DFT results

formula; symmetry; functional; remark; result; expt.
Y2C electride; -; SCAN; -; E_f -0.4 eV/atom; -
orthorhombic Th2S3 (thorium sulfide); Pnma; PBEsol; -; net magnetic moment μ 0.0 μB per atom; -
PdH; Fm-3m; r²SCAN; -; "G_iso 37.3 GPa; Young's modulus of a randomly oriented polycrystal 105 GPa; effective isotropic Poisson ratio 0.406; elastic stiffness c11 209 GPa; elastic stiffness c33 209 GPa; elastic stiffness c44 63.3 GPa"; -
monoclinic Ba3Sr2Ti5O15 (barium strontium titanium oxide); C2/m; revTPSS; -; "lattice constant a 16.807 Å; lattice constant b 5.608 Å; cell length c 6.867 Å; ∠(a, c) 105.80 °"; -
monoclinic CsBiGeS4; P21/c; r²SCAN-L; -; mean atomic volume 29 Å³ per atom; volume 28.72 Å³/atom (153 K, diffraction)
orthorhombic BaLa2In2Se7 (barium lanthanum indium selenide); Pbam; PBEsol; -; mean atomic volume 27 Å³ per atom; -
W18O49; P2/m; r²SCAN+U; in its own antiferromagnetic order; net magnetic moment μ 0.0 μB per atom; -
beta-FeB; Pnma; r²SCAN0; -; "elastic stiffness c33 307 GPa; elastic stiffness c44 135 GPa; elastic stiffness c66 158 GPa"; -
beta-MnB; -; r²SCAN; -; mean atomic volume 8 Å³ per atom; volume 8.58 Å³/atom (diffraction)
rock-salt ZrC; Fm-3m; revTPSS; -; "G_iso 169 GPa; Young's modulus of a randomly oriented polycrystal 408 GPa; effective isotropic Poisson ratio 0.203; elastic stiffness c11 492 GPa; elastic stiffness c12 97.4 GPa; elastic stiffness c13 97.4 GPa"; shear modulus 172 GPa (single crystal, 298 K, carbon-deficient, C/Zr 0.94-0.89), Young's modulus 400 GPa (298 K), Poisson's ratio 0.2 (face-centred cubic), C11 472 GPa (rock salt, single crystal), C12 98.7 GPa (rock salt, single crystal)
YAg2; I4/mmm; revTPSS; -; mean atomic volume 21 Å³ per atom; -
cubic Fe-Mn-Ga compound Fe2MnGa; Fm-3m; r²SCAN+D4; in its own antiferromagnetic order; net magnetic moment μ 0.0 μB per atom; -